When Hf2IrPdSnAs in R3m, #160 is calculated with DFT-r2SCAN, the G-modulus is 64 GPa and the Young modulus is 169 GPa.
In the lab, CaPd5 (P6/mmm) shows a volume of 16.15 Å³/atom (diffraction). We ran DFT-r2SCAN on CaPd5 in P6/mmm, #191 and found that its cell volume per atom is 17.9 A^3/atom.
We ran DFT-r2SCAN on MgSeO3·3H2O in P213, #198 and found that its E_f is -1.28 eV atom⁻¹.
We ran DFT-r2SCAN on H_i in Ir5Cd2SiB2 in P4/mbm, #127 and found that its binding energy of an extra hydrogen atom to the host lattice is -1.00 eV, its relaxation volume Ω_rel of an interstitial hydrogen atom is 3.9 Å3 and its change in total magnetic moment of the cell on adding one H atom is 0.00 μ_B.
We ran r2SCAN+rVV10 on Cs3MgCl5(112) in I4/mcm, #140 and found that its surface formation energy is 0.27 J/m^2.
In experiments on BiF5 (I4/m), the density is 5400 kg/m³ (298 K). When BiF5 in Pnma, #62 is calculated with r2SCAN+rVV10, the theoretical density is 5.28 g cm⁻³, the energy relative to competing phases is 22 meV atom⁻¹ and the atomisation energy per atom is 3.12 eV atom⁻¹.
When Ba3Si2O7 in R-3c, #167 is calculated with DFT-r2SCAN, the E_f is -3.17 eV atom⁻¹.
As measured, NiPdGe (PbFCl type, P4/nmm) has a density of 9.74 g/cm³ (X-ray density, X-ray diffraction). We ran DFT-PBEsol on NiPdGe in P63/mmc, #194 and found that its theoretical density is 10.12 g cm⁻³, its energy relative to competing phases is 115 meV atom⁻¹ and its density of states at the Fermi level is 0.62 per eV per atom.